First-principles data

According to DFT-r2SCAN, the Sc-Co-Ni-Ga compound Sc₄CoNi₃Ga₈ [Cm] has an atomic volume of 15 Å³/atom.

According to DFT-r2SCAN, Ga₃BP₂Sb₂ [Cm] has an atomic volume of 22 Å³/atom.

According to DFT-PBEsol, rock-salt HgO (pressure: 8 GPa) has an atomic volume of 14 Å³/atom. In experiments on HgO (Imm2) at ambient pressure, the volume is 16.13 Å³/atom (diffraction).

According to DFT-PBEsol, the Sc-Ta-Co compound Sc₂TaCo [Imm2] has an atomic volume of 18 Å³/atom.

At the PET-OMat-S (machine-learned potential) level, ZnO (zinc oxide) [I4/m] shows an atomic volume of 15 Å³/atom. Experimentally, ZnO (P63mc) has a volume of 11.80 Å³/atom (diffraction).

According to HISS, Y₂Mn₂Ga₂B (yttrium manganese gallium boride) [C2/m] (remark: doubtful: it relaxed to a cell whose proportions differ from the given one's by over 8%) has an atomic volume of 17 Å³/atom.

At the PET-OMat-S (machine-learned potential) level, rosiaite-type NiSb₂O₆ (pressure: 1.5 GPa) shows an atomic volume of 12 Å³/atom.

At the DFT-r2SCAN level, ordered Mg₀.₅Cd₀.₅S₀.₂₅Se₀.₅Te₀.₂₅ [Amm2] shows an atomic volume of 28 Å³/atom.

According to DFT-PBEsol, the Sc-Pd-Ga compound ScPd₂Ga₄ [R-3m] has an atomic volume of 16 Å³/atom.

According to DFT-PBEsol, Te [Pm-3m] has an atomic volume of 31 Å³/atom. Experimentally, Te (P3221) has a volume of 33.77 Å³/atom (diffraction).

At the DFT-r2SCAN level, WNi4Al [F-43m] (remark: doubtful) shows an atomic volume of 12 Å³/atom.

According to DFT-r2SCAN, Ba₂SrMoO₆ (barium strontium molybdenum oxide) [Fm-3m] has an atomic volume of 16 Å³/atom.

At the r²SCAN+rVV10 level, the Ir-Ni compound Ir₂Ni [P-3m1] shows an atomic volume of 13 Å³/atom.

At the AM05 level, the Ba-Sr-Ag-Bi compound BaSrAgBi [F-43m] (-1% isotropic strain within the (111) plane) shows an atomic volume of 34 Å³/atom.

According to rVV10, C₄H₆N₄O₃S₂ [P-1] has an atomic volume of 11 Å³/atom. In experiments on it, the volume is 10.81 Å³/atom (100 K, diffraction).

According to DFT-PBEsol, β-NbPt₃ (-2.4% isotropic strain within the (010) plane) has an atomic volume of 15 Å³/atom. When unstrained NbPt3 (P21/m) is measured, the volume is 15.35 Å³/atom (diffraction).